Simulation summary

1. monoclinic ordered IrSi0.5Ge0.5P (Pm), periodic 2/2 multilayer: DFT (r2SCAN) density 9.727 g/cm³, mean distance to the nearest neighbour 2.342 Å, lattice constant a 5.337 Å, lattice constant b 2.886 Å, lattice constant c 12.12 Å, β of the conventional cell 90.03 °
2. tetragonal ordered Si0.5Sn0.25Ge0.25 (P-4m2), periodic 1/1 multilayer: GFN1-xTB (tight binding) volume 24.9 Å³/atom
3. tetragonal CaNiPdGeSi (P4/nmm), periodic 1/1 multilayer: DFT (PBEsol) density of states within about 0.4 eV of the Fermi level 0.511 states/eV per atom, shear modulus (Hill average) 44.83 GPa, Young's modulus (Hill average) 118.9 GPa, elastic constant C11 170.9 GPa, elastic constant C12 56.11 GPa, elastic constant C13 103.5 GPa
4. orthorhombic Pd2B (Pnnm): mBEEF formation energy -0.31 eV/atom
5. 3R-CuAlO2: DFT (r2SCAN) volume 9.9 Å³/atom; vs lab value: volume = 10.04 Å³/atom (diffraction)
6. tetragonal VCrPt2 (P4/mmm), periodic 1/1 multilayer: optB86b-vdW density of states within about 0.4 eV of the Fermi level 1.072 states/eV per atom, spin polarisation near the Fermi level 15.44 %, largest spin moment on one atom 0.590 μB
7. Cu3AsSe2S2 (Cmm2), 1 + 1 superlattice: DFT (r2SCAN) formation energy -0.23 eV/atom
8. L12 VRh3: DFT (r2SCAN) density 11.07 g/cm³, mean distance to the nearest neighbour 2.672 Å, lattice constant a 3.779 Å, mean distance from Rh to its 12 nearest neighbours 2.672 Å; vs lab value: a = 3.784 Å (diffraction)